Calculated properties

CaSbO2Cl [P21/m]; PBEsol; bulk modulus 48 GPa
CsLiCdS2 [No. 119]; MACE-MPA-0+D3(BJ) (machine-learned potential); bulk modulus 24 GPa
Rb2MgCdAs2 [No. 115]; PET-OMAD-S (machine-learned potential); bulk modulus 25 GPa
BaIr2Cu [No. 160]; MACE-MPA-0 (machine-learned potential); bulk modulus 85 GPa
Ta2NbNi [No. 123]; MACE-MPA-0 (machine-learned potential); bulk modulus 199 GPa
MgTiTeO6 [No. 149]; HSE06; bulk modulus 128 GPa
Fr2PI5 [No. 107]; PBEsol; bulk modulus 9 GPa
Ga5N2P2As [Imm2]; MACE-MPA-0 (machine-learned potential); bulk modulus 88 GPa
Hg4ZnSe5 [No. 160]; PET-OMat-S (machine-learned potential); bulk modulus 43 GPa
NaCuS [No. 194]; PBEsol; bulk modulus 52 GPa
Hf3ZrO8 [P1]; PBEsol; bulk modulus 193 GPa
Ca3SeTe2 [No. 71]; PBEsol; bulk modulus 44 GPa
LaCuAuAg [No. 160]; PBEsol; bulk modulus 86 GPa
LaHfPt2Ge2 [No. 164]; PBEsol; bulk modulus 131 GPa
V2Cu [P21/m]; PET-MAD-S 1.6 (machine-learned potential); bulk modulus 164 GPa
α-B, under an applied pressure of 5 GPa; PET-OMAD-S (machine-learned potential); bulk modulus 210 GPa [measured: B (alpha-B, rhombohedral, R-3m): bulk modulus 224 GPa (single crystal, single-crystal XRD under pressure)]